Compound	Symmetry	experimental value	Method	ΔH_f [eV atom⁻¹]
Cs2LiBiF6	Fm-3m	-	HSE06	-2.70
Zr2Cd5S4Cl10	P2	-	r2SCAN+rVV10	-1.51
ZnAl2S4 (zinc aluminum sulfide)	I-4	-	r2SCAN	-1.20
NiSbTe	P3m1	-	r2SCAN+rVV10	-0.20
OsLaPO	P4/nmm	-	r2SCAN	-2.09
BiSCl	Pnma	formation enthalpy -208 kJ/mol (give or take 0.023, at 298 K, from decomposition pressures)	optB86b-vdW	-0.76
RuGaSb (ruthenium gallium antimonide)	F-43m	-	PBEsol	-0.07
Li2Ag intermetallic	Pnma	-	r2SCAN	-0.13